Calculated properties

Formula & Symmetry & System & Theory & Result & measured \\
\hline
monoclinic NbTa2HfC4 & P2/m & point defect Hf_Ta^{0} (site 2 of 2), 32-atom cell & DFT (r2SCAN) & density of states within about 0.4 eV of the Fermi level 0.281 states/eV per atom & - \\
rock-salt PbSe & Fm-3m & (001) surface, 9.4 Å film & rSCAN & electron affinity 3.64 eV & PbSe (Fm-3m): electron affinity = 4.2 eV \\
zinc blende SiGe(110) surface & - & 4.0 Å film, hydrogen-capped & DFT (PBE) & ionization energy 5.04 eV & - \\
rhombohedral AlGaO3 & R32 & - & GW (G₀W₀@PBE) & calculated band gap 6.33 eV & AlGaO3 (alloy, R-3c): band gap = 6.45 eV (film, XPS energy-loss onset) \\
monoclinic Mo2WS6 & Cm & nanosheet, 1 layer & hybrid DFT (HSE06) & calculated smallest direct gap 2.215 eV & - \\
rhombohedral Al3GaCdZnO8 & R3m & point defect Zn_Al^{0}, 28-atom cell, from the pure elements & SevenNet-0 (machine-learned potential) & formation energy 5.35 eV & - \\
monoclinic LiAsSe2(110) surface & C2/m & 10.8 Å film & DFT (PBEsol) & electron affinity 4.61 eV & - \\
trigonal Cd4S3Se & P3m1 & - & DFT-LDA & calculated band gap 0.49 eV & - \\
orthorhombic CdLa2Si(010) surface & Amm2 & 6.8 Å film & MACE-MPA-0 (machine-learned potential) & surface energy 0.82 J/m² & - \\
monoclinic ZrHfCN & P21/m & - & DFT (PBEsol) & calculated band gap 0.00 eV & - \\
rhombohedral Al4CuRu & R-3m & point defect V_Ru^{0}, 24-atom cell, from the pure elements & SevenNet-0 (machine-learned potential) & formation energy 1.15 eV & - \\
trigonal hafnium(IV) telluride & P-3m1 & nanosheet, 2 layers & PBE+D3(BJ) & work function 4.74 eV & - \\